Calculated properties

In2GaAlO6 (R3, rhombohedral) | SevenNet-0 (machine-learned potential) | K_0 173 GPa
diamond-cubic Ge (Fd-3m) | PET-OMAD-S (machine-learned potential) | K_0 64 GPa [experimental value: bulk modulus = 77.8 GPa]
Li3CuF6 (P21/c, monoclinic) | PBE | maximum spin magnetic moment on a single atom 1.065 μ_B | energy per atom referenced to the Pna21 structure 19.05 meV/atom
CdAs2O6 (P-31m, trigonal), (0001)-plane biaxial strain: +0.75% | PBEsol | strain energy E_s 1.383 meV/atom | average in-plane normal stress (+ tensile, − compressive) 2.904 GPa
BaRu2P2 (I4/mmm), on the lattice of BaFe2P2 | PBEsol | ρλ product along [001] 44.45 10⁻¹⁶ Ω m²
GaP (R-3m, rhombohedral), -2.4% biaxial strain parallel to (10-10), zero out-of-plane strain | PBE | hole conductivity effective mass (directional harmonic mean) 0.228 m0 | strain energy E_s 15.20 meV/atom | average in-plane normal stress (+ tensile, − compressive) -4.905 GPa [experimental value: unstrained GaP (zincblende, F-43m): hole mass = 0.5 m_e (300 K)]
AuAl2Bi2 (C2/c, monoclinic) | MACE-MPA-0 (machine-learned potential) | minimum optical phonon frequency ω_min at the Γ point (imaginary modes negative) 28.68 1/cm
CuGa2SiN4 (P-6m2), +0.75% biaxial strain in the (0001) plane | MACE-MPA-0 (machine-learned potential) | cell volume per atom 10.6 A^3/atom
ordered Sn0.25Si0.75O2 (P3m1, trigonal) | PBEsol | conduction-band effective mass 0.96 m0
ordered Cd0.8Zn0.2O (R-3m, rhombohedral), (0001)-plane biaxial strain: -0.8% | PET-OMAD-S (machine-learned potential) | cell volume per atom 12.2 A^3/atom
MnP-type NiSi (Pnma), -1.2% uniaxial strain along [001] | LDA | cell volume per atom 11.5 A^3/atom [experimental value: unstrained NiSi (Pnma): volume = 12.09 Å³/atom (diffraction)]
TaHf2NbGe4 (Pmmm) | PBE+rVV10L | computed energy gap 0.00 eV
Ti4CoIr3Sb4 (P-43m) | GW (G0W0 from PBEsol) | computed energy gap 1.28 eV
TiNbCN (P4/mmm, tetragonal), lattice fixed to that of HfNbCN | PBEsol (remark: without LO-TO splitting) | highest phonon wavenumber at q = 0 (without LO–TO splitting) 526 1/cm
ZrTiGeSi3 (C2, monoclinic) | PET-MAD-S 1.6 (machine-learned potential) | ΔE_f -0.47 eV atom⁻¹
Ba2PbHfO6 (P4/mmm, tetragonal) | r2SCAN (remark: doubtful) | hole conductivity effective mass (directional harmonic mean) 1.481 m0
Bi-II | PBEsol | lattice parameter along the a axis 6.898 Å | cell parameter along the b axis 6.037 Å | c-axis length 3.358 Å | density ρ 10.75 g/cm3 | average nearest-neighbor distance 3.150 Å | β (conventional cell) 112.6 ° [experimental value: Bi (phase not stated): density = 9.8 g/cm³ (solid phase)]
cubic Ag2O, (110)-plane biaxial strain: -0.8% | PBEsol | minimum optical phonon frequency ω_min at the Γ point (imaginary modes negative) 43.34 1/cm
ordered Ga0.6Al0.4N (R3m, rhombohedral), (0001)-plane biaxial strain: +1.5% | r2SCAN | cell volume per atom 11.3 A^3/atom
TaSn2Te6 (P-3m1, trigonal) | LDA | cell volume per atom 28.2 A^3/atom
Ga2AlB3P6 (P3m1, trigonal) | WC (remark: doubtful: it includes the strain energy of another functional's geometry) | ΔE_f 0.10 eV atom⁻¹
InAl2As2Bi (P3m1, trigonal) | LDA | cell volume per atom 26.5 A^3/atom
Cd3ZnSe4 (P21), +1.5% uniaxial strain along [001] | PBEsol | computed smallest direct gap 0.640 eV
Cd3SnS4 (Cmmm, orthorhombic) | PBEsol+D3(BJ) | DOS near E_F (about ±0.2 eV) 0.144 states/eV per atom
In2AlP3 (P3m1, trigonal) | r2SCAN | density ρ 4.043 g/cm3 | average nearest-neighbor distance 2.457 Å | lattice parameter along the a axis 4.073 Å | c-axis length 9.995 Å | P-site bond length averaged over the 4 nearest neighbours 2.497 Å
AgAuCd2As2 (R3m, rhombohedral) | PBE | cell volume per atom 22.3 A^3/atom
ScYAl2O6 (Imm2) | MACE-MPA-0 (machine-learned potential) (remark: without LO-TO splitting) | highest phonon wavenumber at q = 0 (without LO–TO splitting) 739 1/cm
KScZr2O6 (Amm2, orthorhombic) | LDA (remark: doubtful: it includes the strain energy of another functional's geometry) | ΔE_f -3.42 eV atom⁻¹
GaAl6P7 (R3m, rhombohedral) | LDA (remark: doubtful: it includes the strain energy of another functional's geometry) | ΔE_f -0.58 eV atom⁻¹
TaGe (F-43m, cubic) | r²SCAN+rVV10 | DOS near E_F (about ±0.2 eV) 0.678 states/eV per atom | mean Fermi speed 4.412 10⁵ m/s
In4O4SeS (P-6m2, hexagonal) | r²SCAN+rVV10 (remark: doubtful: it includes the strain energy of another functional's geometry) | ΔE_f -1.41 eV atom⁻¹
W2MoTiSi5 (Cm, monoclinic) | r2SCAN (remark: doubtful: the average over energy may be far from the value at the Fermi level itself, and can even change the other way) | DOS near E_F (about ±0.2 eV) 0.135 states/eV per atom